First-principles data

crystal, space group, theory, remark, formation energy [eV per atom], observed
TiWC, #156, DFT-PBE, -, -0.50, -
MgZn₂S₃, #119, DFT-PBEsol, -, -1.00, -
TiTaC₂, #166, PET-OMAD-S (machine-learned potential), -, -0.88, -
CdSnSSe, #160, DFT (LDA), -, -0.46, -
auricupride (AuCu₃), -, DFT-PBE, -, -0.04, formation enthalpy -29 kJ/mol (320 K)
Hf2ZrC2N, P-3m1, SevenNet-l3i5 (machine-learned potential), -, -1.28, -
NbMoN₂, #194, DFT-PBEsol, -, -0.94, -
BAlN₂, #115, PET-OMAD-S (machine-learned potential), -, -1.09, -
NiCuIn, #107, MACE-MPA-0 (machine-learned potential), -, -0.01, -
tetragonal CaSi₂, -, DFT-r2SCAN, doubtful: it includes the strain energy of another functional's geometry, -0.39, "CaSi2 (6-layer polytype, R-3m): formation enthalpy -113.4 kJ/mol (powder, 298 K, Knudsen effusion mass spectrometry and microbalance)"
TaTiNbN₃, #107, DFT-r2SCAN, -, -1.36, -
YPd₂Si₂, #139, PBEsol+SOC, -, -1.01, -